Calculated properties

## NiAl6(11-20) [#148], 11.0-Å-thick slab
HSE06 results
density of states N(E) averaged over approximately E_F ± 0.2 eV: 0.300 states/eV per atom

## Mg2CdZnO4 [#115], neutral zinc monovacancy (V_Zn), 32-atom supercell
r2SCAN results
total spin moment m_s of the cell: 2 Bohr magnetons
maximum local spin moment: 0.435 Bohr magnetons

## hexagonal bromide of Millon's base, substitutional tellurium impurity at the bromine site (Te_Br) (6-fold site), sublattice concentration 1/8
r2SCAN+rVV10 results
total spin moment m_s of the cell: 1 Bohr magnetons
maximum local spin moment: 0.586 Bohr magnetons

## In6Ga2Se7S [#156], neutral sulfur-on-gallium antisite (S_Ga) (next to 1 In and 3 S), 48-atom supercell
r2SCAN+D3(BJ) results
average outward relaxation of the first-neighbor shell around the defect: 0.302 angstrom
maximum host-atom displacement: 0.624 angstrom

## Sc2C [P-3m1], Ge substituting for C, 25% Ge
r2SCAN results
density of states N(E) averaged over approximately E_F ± 0.4 eV: 0.818 states/eV per atom

## 1T-HfSe2 [P-3m1], sheet, 1 layer
r2SCAN results
valence band maximum below the vacuum level: 5.90 eV

## TaWRu6 [#123]
HISS results
density of states N(E) averaged over approximately E_F ± 0.4 eV: 0.762 states/eV per atom

## Ga2Ge2O7 [C2/m], (010) surface, 8.5 Å film
HSE12 results
calculated band-gap energy: 5.19 eV

## TiRh4Zn2Ga [#123], neutral zinc-on-gallium antisite (Zn_Ga), 32-atom cell, μ_i = μ_i(pure element)
PBEsol results
ΔE_f: 0.80 eV

## Zr2Fe8SiGe3 [Amm2]
HSE06 results
remark: doubtful
enthalpy of formation: -0.28 eV atom⁻¹

## Co2PtNi3Al6 [#10]
HSE06 results
magnetic moment per atom: 0.23 Bohr magnetons per atom

## Ta3B2, thin (101)-oriented layer, about 9 Å thick, with vanadium in place of the outermost tantalum
HSE06 results
calculated band-gap energy: 0.00 eV

## BaNiO3 (barium nickelate) [#186]
r2SCAN results
remark: doubtful
mean atomic volume: 13.2 Å3/atom
experiment: volume = 13.20 Å³/atom (diffraction)

## CaAl2Si2 [#194], substitutional arsenic impurity at the silicon site (As_Si), sublattice concentration 1/12
SevenNet-l3i5 (machine-learned potential) results
ΔE_sub: -0.91 eV

## Cd4AsSe2I [I-42m]
PBEsol results
remark: doubtful
hole conductivity effective mass (directional harmonic mean): 0.118 m_e

## LaAg2O4 [#15], neutral silver-on-lanthanum antisite (Ag_La), 28-atom supercell
PBEsol results
density of states N(E) averaged over approximately E_F ± 0.4 eV: 0.393 states/eV per atom

## NaSrVF6 [P312], neutral Sr interstitial, 27-atom cell
HSE06 results
remark: doubtful: the k-mesh, or the interpolation on it, may be too coarse
calculated E_LUMO − E_HOMO: 0.056 eV

## Hf2ZrS4Se2 [#5], freestanding sheet, 1L
HSE06+D3 results
remark: doubtful
electron effective mass m*: 0.42 m_e

## ScZrRuFe [#216], substitutional tantalum impurity at the zirconium site (Ta_Zr), sublattice concentration 1/8
PBEsol results
remark: doubtful
ΔE_sub: -0.19 eV

## orthorhombic silver indium diselenide(010), 8.5-Å-thick slab
HSE06 results
calculated band-gap energy: 1.93 eV
experiment: bulk AgInSe2 (chalcopyrite, I-42d): band gap = 1.24 eV (direct)

## alpha-rhombohedral boron(10-11), 8.0-Å-thick slab
r2SCAN results
mean distance to the closest neighbouring atom: 1.688 angstrom
geometric slab thickness excluding atomic radii: 6.678 angstrom
minimum nearest-neighbour distance: 1.582 angstrom

## Cd3Se2Te [Fdd2], (010) surface, 13.2 Å film
bond-order (force field) results
surface energy γ: 0.66 J/m^2

## SnSi3 [Pm], neutral Si vacancy (site 2 of 9), 24-atom cell
PBEsol results
density of states N(E) averaged over approximately E_F ± 0.4 eV: 0.211 states/eV per atom

## Zr3SnO8 [I-42m]
mBEEF results
mean atomic volume: 11.5 Å3/atom

## Cd2OSe [I-42d]
SCAN+rVV10 results
enthalpy of formation: -0.89 eV atom⁻¹

## Pt2AgCu4 [#160]
PET-MAD-S 1.6 (machine-learned potential) results
frequency of the lowest Γ-point optical mode (negative values denote imaginary frequencies): 37.30 1/cm

## BaHgSnS4 [#40], substitutional bismuth impurity at the tin site (Bi_Sn), sublattice concentration 1/4
PBE0 results
remark: doubtful
calculated largest energy gap near the Fermi level: 1.550 eV
experiment: undoped BaHgSnS4 (Ama2): band gap = 2.77 eV (powder)

## Cs2PdBi2 [#15], substitutional rubidium impurity at the cesium site (Rb_Cs) (18-fold site), sublattice concentration 1/12
r2SCAN results
a-axis lattice constant: 7.728 angstrom
lattice constant b: 15.34 angstrom
c: 7.005 angstrom
mean dopant-site bond length (CN = 18): 4.413 angstrom
volume change per atom: -0.556 %

## Ni2PtAgCu4 [Pmm2]
r2SCAN results
polycrystalline transverse sound velocity: 2.316 km/s
Debye characteristic temperature from elastic data: 334.6 K

## Ru2AuAl3, thin (110)-oriented layer, thickness t ≈ 11 Å (ordered-cell indices), Ga substitution at the outermost Al sites
PBEsol results
density of states N(E) averaged over approximately E_F ± 0.2 eV: 0.377 states/eV per atom

## B2 nickel monoaluminide
r2SCAN results
density of states N(E) averaged over approximately E_F ± 0.4 eV: 0.428 states/eV per atom

## Ag2Cd2Ga2TeSe5 [#1]
HSE06 results
mean bond length at the Se site for 4-fold coordination: 2.592 angstrom